* ScHfNiIr5 (P4/mmm): DFT (r2SCAN) volume per atom 14.8 Å3/atom
* MgPd6GaB (F-43m): DFT (r2SCAN) volume per atom 14.3 Å3/atom
* KCoO2 (P63/mmc): r²SCAN+U volume per atom 11.0 Å3/atom; vs lab value: KCoO2 (P4/nmm): volume 14.36 Å³/atom (diffraction)
* Nb2CBr2 (R-3m): r²SCAN+rVV10 volume per atom 18.7 Å3/atom
* permingeatite (Cu3SbSe4): hybrid DFT (HSE06) volume per atom 22.9 Å3/atom; vs lab value: volume 22.59 Å³/atom (diffraction)
* tetragonal double perovskite strontium zinc tungstate: hybrid DFT (HSE06) volume per atom 12.5 Å3/atom; vs lab value: Sr2ZnWO6 (Fm-3m): volume 12.59 Å³/atom (diffraction)
* Ni2AlSi (P4/mmm): DFT (r2SCAN) volume per atom 11.3 Å3/atom
* O3-sodium ferrite: DFT (r2SCAN) volume per atom 10.5 Å3/atom; vs lab value: NaFeO2 (Pna21): volume 13.60 Å³/atom (diffraction)
* P-copper tungsten sulfide: r²SCAN+D4 volume per atom 21.7 Å3/atom
* LiHfON (P4/mmm): hybrid DFT (HSE06) volume per atom 10.2 Å3/atom
* MgAuIn (F-43m): DFT-PBE volume per atom 23.2 Å3/atom
* RbNaCu2Br4 (I222): DFT (r2SCAN) volume per atom 31.2 Å3/atom